First-principles data

Crystal, Space group, System, measured, Method, Average volume per atom [Å^3/atom]
δ-NTi, -, biaxially strained by -1% in the (110) plane, unstrained NTi (Fm-3m): volume = 9.51 Å³/atom (diffraction), DFT (PBE), 9
NaInTe2, I4/mcm, -, volume = 31.53 Å³/atom (diffraction), DFT (PBE), 32
ordered Hf₀.₅Ti₀.₅Ge, "Pmma, #51", uniaxial strain ε = -1.2% along [001], -, PET-MAD-S 1.6 (machine-learned potential), 17
Au2Cu2In3Sn, Pmm2, +1% biaxial strain in the (001) plane, -, DFT (PBE), 21